Simulation summary

tetragonal Cs2FeBrF6 (I4/mmm, tetragonal), uniaxial [110] strain of +1.2% | LDA+U | magnetic moment: 0.50 μB/atom
rhombohedral CdCr2GeO6 (R3, rhombohedral) | HSE06 | magnetic moment: 0.60 μB/atom
cubic Co6PtPd (Fm-3m, cubic) | r2SCAN | magnetic moment: 1.59 μB/atom
cubic ZrCo5 (F-43m, cubic) | HSE06 | magnetic moment: 1.34 μB/atom
Co (Fm-3m), spins parallel | PBEsol | magnetic moment: 1.60 μB/atom; vs observed: Co (fcc, Fm-3m): saturation moment per atom 1.8 μB
monoclinic InFeGaF6 (C2, monoclinic), +−+− spin arrangement | r2SCAN | magnetic moment: 0.00 μB/atom
tetragonal USbSe (P4/nmm, tetragonal) | PBEsol | magnetic moment: 0.87 μB/atom; vs observed: saturation moment per atom 0.56 μB (5 K, spontaneous moment from easy-axis magnetisation)
tetragonal Ce3ZnN (P4/mmm, tetragonal), in the unit cell of La3ZnN | LDA | magnetic moment: 0.00 μB/atom